Rb$_{2}$TlInBr$_{4}$ (rubidium thallium indium bromide) (P2/m, #10) by PBEsol (remark: without LO-TO splitting) → highest Γ-point phonon frequency 92 1/cm
CuTlSe$_{2}$ (copper thallium selenide) (P$\bar{4}$m2, #115), on the lattice of CuInSe2 by r²SCAN → mean nearest-neighbour distance 2.455 Å, avg. NN distance at the Tl site (4 neighbors) 2.672 Å
AgCu$_{2}$Cl$_{4}$ (silver copper chloride) (I$\bar{4}$, #82) by PBEsol → E$_{form}$ -0.51 eV atom⁻¹
Na$_{2}$TlTaSe$_{4}$ (sodium thallium tantalum selenide) (I$\bar{4}$2m, #121) by PBEsol → stiffness matrix element C13 13.58 GPa, stiffness matrix element C33 50.60 GPa, stiffness matrix element C44 4.34 GPa, Poisson's ratio ν$_{H}$ in the Hill approximation 0.390, polycrystalline P-wave velocity 2.318 km/s, polycrystalline shear wave velocity 0.986 km/s
Ga$_{4}$O$_{8}$Si (C2/m, #12), +1.5% biaxial strain in the (001) plane by r²SCAN → static dielectric constant κ 12.0
AsIn$_{2}$O$_{8}$W (Cmmm, #65) by PBEsol → bulk modulus K 162 GPa
CdIn2Se2Te2 (C2) by r²SCAN → average distance from In to its 4 nearest neighbors 2.712 Å
RuLiO$_{3}$ (ruthenium lithium oxide) (Pmmm, #47) by PBEsol → cell volume per atom 11.2 Å3/atom
BiI$_{2}$SbTe$_{2}$ (Pm, #6) by rVV10 → electron effective mass m* 0.38 m0
Cl$_{2}$HfI$_{4}$K$_{2}$ (C2/m, #12) by MVS → directionally averaged hole effective mass (harmonic mean) 1.018 m0
rutile O$_{2}$Ru, -2.25% biaxial strain in the (001) plane, other dimensions held by HSE06 → calculated energy gap 0.00 eV [observed: unstrained O2Ru (P42/mnm): band gap = 0 eV (a metal, no gap)]
Pb3Zn2Te5 (I-4m2) by r²SCAN → cell volume per atom 38.8 Å3/atom
PbO$_{2}$ (lead oxide) (I4$_{1}$/amd, #141), +1.5% biaxial strain in the (100) plane by PET-MAD-S 1.6 (machine-learned potential) (remark: without LO-TO splitting) → highest Γ-point phonon frequency 644 1/cm [observed: unstrained PbO2 (P42/mnm): highest zone-centre phonon = 653 cm⁻¹ (Raman)]
SrCaAuBi (F-43m) by rSCAN → directionally averaged hole effective mass (harmonic mean) 0.124 m0
B20 CoSi (P213) by MACE-MPA-0 (machine-learned potential) (remark: without LO-TO splitting) → highest Γ-point phonon frequency 413 1/cm [observed: highest zone-centre phonon = 423.4 cm⁻¹ (B20 cubic, single crystal, 40 K, inelastic neutron scattering)]
Ag$_{2}$Ba$_{2}$Lu$_{2}$S$_{5}$Se (Cm, #8) by r²SCAN+SOC → electron effective mass m* 0.45 m0
CaS3 (Aea2) by r²SCAN → directionally averaged hole effective mass (harmonic mean) 0.692 m0
MgHg$_{2}$Zn$_{5}$Se$_{8}$ (magnesium mercury zinc selenide) (P3m1, #156) by PBEsol → stiffness matrix element C33 105.1 GPa, stiffness matrix element C44 18.36 GPa, Poisson's ratio ν$_{H}$ in the Hill approximation 0.335, polycrystalline P-wave velocity 3.821 km/s, polycrystalline shear wave velocity 1.903 km/s, Θ$_{D}$ (elastic) 219.4 K
Al$_{3}$As$_{2}$P (I$\bar{4}$m2, #119) by PBEsol+D3(BJ) → calculated energy gap 1.28 eV
Ga$_{3}$InS$_{2}$Te$_{4}$ (P1, #1) by r²SCAN → calculated density 4.881 g/cm³, mean nearest-neighbour distance 2.419 Å, unit cell dimension a 7.089 Å, cell parameter along the b axis 7.110 Å, unit-cell parameter c 8.044 Å, mean nearest-neighbour (NN) separation for indium 2.423 Å
LaRhTe (lanthanum rhodium telluride) (F$\bar{4}$3m, #216) by rev-vdW-DF2 → cell volume per atom 26.1 Å3/atom
Mg3Hg5S6Se2 (P3m1) by HSE06 → calculated lowest direct band-gap energy E$_{dir}$ 0.608 eV
AsSiTa (P4/nmm, #129) by HSEsol → calculated energy gap 0.00 eV
NbMo2Se2Te4 (P3m1), at 4.5 GPa by OFR2 → average DOS within approximately ±0.2 eV of the Fermi level 0.420 states/eV per atom
Ta$_{5}$Rh intermetallic (Cmmm, #65) by r²SCAN+SOC → cell volume per atom 17.2 Å3/atom
CGeSn$_{2}$ (P6$_{3}$mc, #186) by r²SCAN → cell volume per atom 22.0 Å3/atom
W$_{2}$CoIr$_{3}$ intermetallic (R$\bar{3}$m, #166) by PBEsol (remark: not the ground state) → average DOS within approximately ±0.2 eV of the Fermi level 1.271 states/eV per atom, near-E$_{F}$ spin polarization -15.20 %, arithmetic mean of the Voigt and Reuss shear moduli 157.6 GPa, Young's modulus E in the Hill approximation 408.8 GPa, stiffness matrix element C11 572.0 GPa, stiffness matrix element C12 225.6 GPa
MgTiCu$_{4}$ intermetallic (F$\bar{4}$3m, #216), on the lattice of MgHfCu4 by r²SCAN → average DOS within approximately ±0.2 eV of the Fermi level 0.545 states/eV per atom
GaIn$_{3}$S$_{2}$Se$_{2}$ (R3m, #160), +2% biaxial strain in the (0001) plane by rVV10 → cell volume per atom 28.3 Å3/atom
In3Ga2P2Sb3 (C2), +1.6% biaxial strain in the (010) plane by r²SCAN+D3(BJ) → cell volume per atom 28.6 Å3/atom
Zr$_{2}$Fe$_{2}$Al intermetallic (Immm, #71), +3% uniaxial strain along [100], other dimensions held by HSE06 (remark: without LO-TO splitting) → highest Γ-point phonon frequency 319 1/cm
MgGa$_{3}$O (magnesium gallium oxide) (Pm$\bar{3}$m, #221) by r²SCAN → E$_{form}$ -0.12 eV atom⁻¹